Q: What does PBEsol give for Ni5Sn [R32]?
A: The C33 is 339.7 GPa, the C44 is 57.73 GPa, the Poisson's ratio ν_H in the Hill approximation is 0.343, the polycrystalline longitudinal elastic wave velocity v_l is 5.526 km s⁻¹, the aggregate shear-wave velocity V_S is 2.700 km s⁻¹ and the Debye temperature (elastic) is 397.1 K.

Q: What does HSE06 give for Fr2TlScCl6 [Fm-3m]?
A: The m_e* is 1.22 m₀.

Task: estimate the r2SCAN result for Cd2Mg5Te7 [R3m].
Answer: crystal density 4.299 g/cm^3, average nearest-neighbor distance 2.805 Å, lattice parameter along the a axis 4.593 Å, c-axis lattice parameter 78.62 Å and mean distance between the magnesium site and the 4 closest atoms 2.803 Å

Q: What does PBEsol give for Li6YLuAs4 [C2/m]?
A: The computed energy band gap is 0.00 eV.

Task: estimate the AM05 result for TaVSi2As2 [P4mm].
Answer: density of states N(E) averaged over approximately E_F ± 0.2 eV 0.258 states/eV per atom

Task: estimate the r2SCAN result for Ba2TaSnO6 [P4/mmm].
Answer: heat of formation -2.80 eV atom⁻¹

Q: What does HSE12 give for K2NiF4-type rubidium tetrafluorozincate?
A: The volume is 17.0 A^3/atom.

Task: estimate the HISS result for AgZn2AlO4 [I-42m].
Answer: computed min. direct gap 3.338 eV and reciprocal of the direction-averaged inverse hole effective mass 1.997 m₀

Q: What does HSE06 give for Lu2Sc4TaO12 [P1] (remark: doubtful: the average over energy may be far from the value at the Fermi level itself, and can even change the other way)?
A: The density of states N(E) averaged over approximately E_F ± 0.4 eV is 0.263 states/eV per atom.

Q: What does CHGNet 0.3.0 (machine-learned potential) give for Ba2RuZnO6 [Fm-3m] (+2% uniaxial strain along [111], other dimensions held) (remark: not the ground state)?
A: The softest optical mode frequency at q = 0 (negative if unstable) is -75.13 cm⁻¹.

Q: What does optB88-vdW give for Ti3RuAl3Sn2 [P-62m] (remark: doubtful: it includes the strain energy of another functional's geometry)?
A: The heat of formation is -0.27 eV atom⁻¹.

Task: estimate the PET-OMat-S (machine-learned potential) result for Ni2CuAl [P4/mmm].
Answer: C44 121.8 GPa, Poisson's ratio ν_H in the Hill approximation 0.296, polycrystalline longitudinal elastic wave velocity v_l 6.073 km s⁻¹, aggregate shear-wave velocity V_S 3.270 km s⁻¹ and Debye temperature (elastic) 481.4 K

Q: What does HISS give for Sc2GeSe [R-3m] (+3.38% shear, axes [0001] and [1-100])?
A: The density of states N(E) averaged over approximately E_F ± 0.2 eV is 0.093 states/eV per atom, the energy relative to the unstrained structure is 4.809 meV per atom and the shear stress τ is 2.208 GPa.

Task: estimate the LDA result for thallium(I) orthoborate [P63/m].
Answer: computed energy band gap 1.12 eV

Task: estimate the PBEsol result for Au2ZnSnS3Se [P1].
Answer: softest optical mode frequency at q = 0 (negative if unstable) 28.02 cm⁻¹

Experimentally, Si (Ia-3) has a volume of 18.26 Å³/atom (diffraction).
Task: estimate the LAK result for silicon [Ia-3].
Answer: volume 18.7 A^3/atom

Task: estimate the WC result for Cs2SeSO5 [P1] (remark: doubtful: it includes the strain energy of another functional's geometry).
Answer: ΔE_mix vs. P1 Cs2Se2O5 and P1 Cs2S2O5 0.010 meV per atom

Q: What does PBEsol give for chalcopyrite BeGeN2 (-0.8% (100) biaxial strain)?
A: The average lattice thermal conductivity at 300 K is 82.47 W/m-K, the in-plane (⊥ c) lattice thermal conductivity at 300 K is 78.84 W/m-K, the phonon thermal conductivity along the c-axis at 300 K is 89.73 W/m-K and the orientation-averaged phonon thermal conductivity at 300 K for isotopically pure material is 102.6 W/m-K.

Task: estimate the HSE06 result for Sc4N3 [I4/mmm].
Answer: heat of formation -1.77 eV atom⁻¹

Q: What does SCAN give for Hf2Zr3TiN6 [P-62m]?
A: The computed energy band gap is 0.00 eV.

Q: What does EV93 give for ordered PbSnTeS0.5Se0.5 [Cm]?
A: The m_e* is 0.18 m₀.

Q: What does LDA give for BaZn2Al2 [P4/mmm]?
A: The density of states N(E) averaged over approximately E_F ± 0.2 eV is 0.425 states/eV per atom.

In the lab, unstrained CuInS2 (I-42d) shows a highest zone-centre phonon of 328 cm⁻¹ (infrared spectroscopy).
Task: estimate the r2SCAN result for chalcopyrite copper indium sulfide [I-42d] (+2% (001) biaxial strain) (remark: without LO-TO splitting).
Answer: ω_max(Γ) 311 cm⁻¹

Q: What does revM11 give for P2Se [P21/m] ((001)-plane biaxial strain: +1.5%, cell clamped out of plane)?
A: The computed min. direct gap is 4.493 eV.

Task: estimate the optB88-vdW result for La2ZrTaGe2 [Immm].
Answer: heat of formation -0.55 eV atom⁻¹

Q: What does PET-OMat-S (machine-learned potential) give for Ca3Zn [Pm-3m]?
A: The softest optical mode frequency at q = 0 (negative if unstable) is 58.66 cm⁻¹.

Q: What does PET-OMAD-S (machine-learned potential) give for ZrWGe2Si2 [P4mm]?
A: The heat of formation is -0.37 eV atom⁻¹.

Task: estimate the HSE06 result for CoCuZnAl [Cmm2].
Answer: density of states N(E) averaged over approximately E_F ± 0.4 eV 0.225 states/eV per atom, spin polarization P close to the Fermi level -12.41 % and largest local magnetic moment (spin contribution) 1.602 μ_B

Q: What does MS-PBEl give for Y2AgSi [Fm-3m]?
A: The heat of formation is -0.48 eV atom⁻¹.

Task: estimate the PBEsol result for SrCaAu2P2 [Imm2].
Answer: arithmetic mean of the Voigt and Reuss shear moduli 37.83 GPa, Young's modulus (Voigt–Reuss–Hill average) 96.97 GPa, highest Γ-point phonon frequency of the simulation cell 324.0 cm⁻¹, ΔE_mix vs. P63/mmc SrAuP and P63/mmc CaAuP 9.155 meV per atom, Poisson's ratio ν_H in the Hill approximation 0.281 and polycrystalline longitudinal elastic wave velocity v_l 4.059 km s⁻¹

Q: What does r2SCAN+D3(BJ) give for Ti2Al [P63/mmc]?
A: The computed energy band gap is 0.00 eV.

Task: estimate the HSE06 result for NbPO5 [P4/nmm] (+0.8% biaxial strain in the (100) plane).
Answer: c-axis lattice parameter 4.187 Å, crystal density 3.902 g/cm^3, average nearest-neighbor distance 1.585 Å, minimum distance from Nb to its nearest neighbors 1.730 Å, d_max from Nb to its first coordination shell 1.995 Å and out-of-plane strain ε_⊥ for the (100) orientation -0.299 %